DFT results

Formula	Symmetry	System	Method	Remark	Result	experimental value
BeGa2P2S	#187	-	revTPSS	-	calculated band gap E_g 0.00 eV	-
HgZn3S3Se	P3m1	-	GGA-PBEsol	doubtful	one-third of the trace of the high-frequency dielectric tensor 7.449; mean long-wavelength refractive index 2.729	-
Na6ZnSn2	#12	-	GGA-PBEsol	-	average volume per atom 27.6 Å³ per atom	volume 28.26 Å³/atom (293 K, diffraction)
Si	-	-	DFT-LDA	-	bulk elastic modulus 97 GPa	bulk modulus 98.8 GPa (diamond)
CdGeAs2	#38	-	GGA-PBE	-	average volume per atom 26.9 Å³ per atom	-
ScNbO4	#65	ε = +1.5% along [100], all other strain components zero	GGA-PBE	-	lowest Γ-point phonon frequency excluding acoustic modes (imaginary reported as negative) -142.9 1/cm	-
TaNbN	P3m1	-1% uniaxial strain along [0001]	PET-OMAD-S (machine-learned potential)	-	average volume per atom 13.2 Å³ per atom	-
ScSbSe2Te	-	sheet, in-plane ε_xx = ε_yy = +2%	GGA-PBE	-	mean nearest-neighbour (NN) spacing 2.837 Å; out-of-plane distance between the outermost atoms 6.535 Å; shortest Sb–X distance (X in the first shell) 2.962 Å; maximum first-shell bond length around antimony 3.058 Å	-
ordered Ge0.5Si2.5N4	#6	under biaxial strain of +1.5% in the (001) plane	r2SCAN meta-GGA	-	calculated band gap E_g 4.22 eV	-
ordered GaSb0.25P0.75	#215	with the lattice vectors of Al4SbP3	PET-OMAD-S (machine-learned potential)	-	Voigt–Reuss–Hill shear modulus 40.10 GPa; Hill Young's modulus E_H 99.58 GPa; single-crystal elastic constant C11 101.6 GPa; single-crystal elastic constant C12 45.59 GPa; single-crystal elastic constant C44 51.01 GPa; Poisson's ratio ν_H in the Hill approximation 0.242	-
Ni	Fm-3m	spins ferromagnetic	GGA-PBE	-	a-axis lattice constant 3.517 Å; theoretical density 8.960 g cm⁻³; mean nearest-neighbour (NN) spacing 2.487 Å	Ni (fc cubic, Fm-3m): density 8.91 g/cm³ (293 K); Ni (fcc, Fm-3m): a = 3.524 Å
BaAl2SnO6	#123	-	GGA-PBE	-	DOS within ~0.2 eV of E_F 0.248 states/eV per atom	-
NbS2	-	sheet	GGA-PBEsol	-	electron work function 6.27 eV	-
WAsBr	#187	-	MS2	doubtful: it includes the strain energy of another functional's geometry	E_f 0.18 eV per atom	-
Sc2ZnSnO6	P-6m2	-	MACE-MPA-0 (machine-learned potential)	-	single-crystal elastic constant C44 56.83 GPa	-
Cu2InGaO4	#187	-	r²SCAN+D4	-	effective mass of electrons 0.53 m₀	-
CaCu5-type LaNi5	#191	-	GGA-PBEsol	-	average volume per atom 13.7 Å³ per atom	volume 14.42 Å³/atom (diffraction)
MgZnO2	Pmc21	+1% uniaxial strain along [100]	rigid-ion Morse (force field)	-	lowest Γ-point phonon frequency excluding acoustic modes (imaginary reported as negative) 99.13 1/cm	-
VW3S8	#44	-	GFN1-xTB (tight binding)	-	DOS within ~0.4 eV of E_F 0.385 states/eV per atom	-
InAl2PAs2	#119	under an applied pressure of 1 GPa	GW (G0W0@PBEsol)	-	calculated band gap E_g 1.87 eV	-
Pb3CdTe4	#74	under biaxial strain of -2.4% in the (100) plane	B3LYP	-	calculated band gap E_g 0.81 eV	-
YScAlN3	#156	under biaxial strain of +0.5% in the (0001) plane	GGA-PBE	-	calculated band gap E_g 0.38 eV	-
spinel Co2TiO4	#227	-	HSE06 hybrid DFT	-	net spin moment 0.86 μB per atom	-
La2YLuO6	Pm	-3.6% uniaxial strain along [010], other dimensions held	GGA-PBE	-	mean nearest-neighbour (NN) spacing 2.277 Å; shortest Y–X distance (X in the first shell) 2.221 Å; maximum first-shell bond length around yttrium 2.663 Å	-